{"formula": "trirutile magnesium antimonate", "xc": "hybrid DFT (HSE06)", "calculated bandgap energy [eV]": 3.20, "expt.": "optical gap 4.3 eV (powder, optical)"}
{"formula": "Zn4GeO6", "sg": "I-42d", "xc": "hybrid DFT (HSE06)", "calculated bandgap energy [eV]": 3.30}
{"formula": "Li2Zn2S3", "sg": "R-3m", "xc": "HSE06+D3", "calculated bandgap energy [eV]": 2.66}
{"formula": "RbSbTeO₆", "sg": "No. 74", "xc": "hybrid DFT (HSE06)", "calculated bandgap energy [eV]": 2.81}
{"formula": "Tl₄MgNb₂O₈", "sg": "No. 162", "xc": "hybrid DFT (HSE06)", "calculated bandgap energy [eV]": 3.20}
{"formula": "chalcopyrite lithium gallium telluride", "xc": "DD-RSH-CAM with spin-orbit coupling", "calculated bandgap energy [eV]": 2.65, "expt.": "band gap 2.31 eV (chalcopyrite)"}
{"formula": "Cr2TiO5", "sg": "C2/c", "xc": "r²SCAN+U", "calculated bandgap energy [eV]": 2.00}
{"formula": "Sr₂La₃Nb₃O₁₄", "sg": "No. 4", "xc": "hybrid DFT (HSE06)", "calculated bandgap energy [eV]": 4.56}
{"formula": "Sr₃CaB₈O₁₆", "sg": "No. 32", "xc": "G0W0 with spin-orbit coupling", "calculated bandgap energy [eV]": 8.35}
{"formula": "B3ON2F", "sg": "P21", "xc": "hybrid DFT (HSE06)", "calculated bandgap energy [eV]": 6.20}
{"formula": "Bi4Si3O12", "sg": "I-43d", "xc": "hybrid DFT (HSE06)", "calculated bandgap energy [eV]": 5.35, "expt.": "optical gap 4.35 eV (single crystal, transmission cut-off wavelength)"}
{"formula": "MoAsTe₂", "sg": "No. 164", "xc": "HSE06 with spin-orbit coupling", "calculated bandgap energy [eV]": 1.01}
{"formula": "TlSe-type InGaTe₂", "xc": "r²SCAN+rVV10", "calculated bandgap energy [eV]": 0.00}
{"formula": "NaCuF₂", "sg": "No. 166", "xc": "HSE06+D3", "calculated bandgap energy [eV]": 3.60}
{"formula": "Ba6Ag2Zn", "sg": "Fmmm", "xc": "r²SCAN+rVV10", "calculated bandgap energy [eV]": 0.00}
{"formula": "ScRu₄Ga₄", "sg": "No. 139", "xc": "DFT (r2SCAN)", "calculated bandgap energy [eV]": 0.00}